Cr1 Rh4 (I4/m, No. 87), under uniaxial strain of -0.5% in the [100] direction; SevenNet-0 (machine-learned potential); volume: 14 Å³ per atom
In4PAs2Sb (R3m); PBEsol; volume: 29 Å³ per atom
Br1 Cl3 O1 Rb1 V1 (P1, No. 1); HSE06; volume: 31 Å³ per atom
Al1 B4 N5 (R3m, No. 160), +0.5% biaxial strain parallel to (0001); PET-OMat-S+D3(BJ) (machine-learned potential); volume: 7 Å³ per atom
NbAl3 (P4/mmm); LDA; volume: 16 Å³ per atom
ZrPt2Zn (P4/mmm); HSE06; volume: 16 Å³ per atom
Ag1 Al1 O2 (P3m1, No. 156); r2SCAN+D3(BJ); volume: 11 Å³ per atom [lab value: Ag1 Al1 O2 (P63/mmc): volume = 11.09 Å³/atom (diffraction)]
ordered Ga₀.₄Al₀.₆N (Imm2, No. 44), at 15 gigapascals; r2SCAN; volume: 10 Å³ per atom
Ti4IrAg (P4/mmm), at 8 GPa; PBEsol; volume: 15 Å³ per atom
La1 Ru2 Si2 Y1 (P4mm, No. 99); PBEsol; volume: 20 Å³ per atom
N2 Ru1 Sr2 (I4/mmm, No. 139); SCAN; volume: 19 Å³ per atom
ordered Cs₀.₅Rb₀.₅CaAs (P4mm, No. 99); r2SCAN; volume: 36 Å³ per atom